## SrRh6Sn3As (P-6m2), neutral Sn vacancy, 33-atom cell
HSE06 results
density of states within about 0.4 eV of the Fermi level: 0.409 states/eV per atom

## Hf5NbN6 (No. 187), C atom occupying a N lattice site (site 3 of 3), substitution level 1/24
SOGGA results
remark: doubtful: it includes the strain energy of another functional's geometry
substitution energy: 1.51 eV

## InGaSb2 (No. 6), Si atom occupying a Sb lattice site (site 5 of 6), substitution level 1/12
PBEsol results
substitution energy: 0.72 eV

## SrAg2GaSn (No. 44)
PBEsol results
density of states within about 0.4 eV of the Fermi level: 0.433 states/eV per atom

## InSbSnS (No. 160), (11-20) surface plane, film thickness 4.8 Å
HSE06 results
calculated smallest direct gap: 1.941 eV

## Mg3Au2In (No. 123)
r2SCAN results
formation energy: -0.46 eV/atom

## PtIn2 (Fm-3m)
N12 results
volume: 21.7 Å³/atom
experiment: volume 21.48 Å³/atom (diffraction)

## Fe2Ni (No. 62), (001) surface plane, film thickness 11.3 Å
r2SCAN results
work function: 4.16 eV

## Ni3C (No. 182), (11-20) surface plane, film thickness 9.0 Å
r2SCAN+rVV10 results
remark: doubtful: it includes the strain energy of another functional's geometry
surface energy: 2.81 J/m2

## Mo2VSe6 (No. 8), freestanding sheet, 1 ML
HSE06 results
magnetic moment: 0.11 μB/atom

## Ni3O4 (No. 65), neutral Ni vacancy defect (site 2 of 2), 28 atoms/cell
HSE06 results
net spin moment of the cell: 12 μB
largest spin moment on one atom: 1.657 μB

## Ti5Te (No. 65), (100) surface plane, film thickness 6.0 Å
r2SCAN results
surface energy: 1.52 J/m2

## Nb3Mo4 (No. 148), W atom occupying a Nb lattice site, substitution level 1/12
r2SCAN+SOC results
remark: doubtful: it includes the strain energy of another functional's geometry
substitution energy: 0.13 eV

## La2Pd6In (No. 164), (10-11) surface plane, film thickness 11.6 Å
HSE06 results
remark: doubtful: it includes the strain energy of another functional's geometry
surface energy: 1.08 J/m2

## VRu, film with its surfaces parallel to the (110) planes, thickness ≈ 13 Å, Pt substituted for the outermost Ru
HSE06 results
work function: 4.82 eV

## TaPt2 (No. 71), neutral Ta vacancy defect, 27-atom supercell, Ta-rich conditions
PBEsol results
formation energy: 3.77 eV

## TiPdP (No. 62), (001) surface plane, film thickness 14.6 Å
HSE12s results
density of states within about 0.2 eV of the Fermi level: 0.526 states/eV per atom

## Sc3Al3N2O6 (C2/m), Sn substituting for Sc (4-fold site), 1 in 6
TASK results
net spin moment of the cell: 1 μB
largest spin moment on one atom: 0.292 μB

## SrPt2In2 (No. 2)
SG4 results
density of states within about 0.4 eV of the Fermi level: 0.479 states/eV per atom

## TiVO4 (No. 109), (110) surface plane, film thickness 11.4 Å
LDA+U results
magnetic moment: 0.17 μB/atom

## Cd3ZnSe4 (No. 6), neutral Se vacancy defect (site 1 of 4), 32-atom cell, μi = μi(pure element)
r2SCAN results
formation energy: 2.88 eV

## Zn2SnSe2S2 (No. 3)
PBEsol+D3 results
median energy of the optical transitions: 4.897 eV

## La3Bi7 (No. 65), (100) surface plane, film thickness 9.7 Å
r2SCAN+SOC results
density of states within about 0.2 eV of the Fermi level: 0.536 states/eV per atom

## BeCd2O3 (Cmc21), Hg substituting for Cd, 1 in 16
PET-OMAD-S+D3(BJ) (machine-learned potential) results
substitution energy: 1.53 eV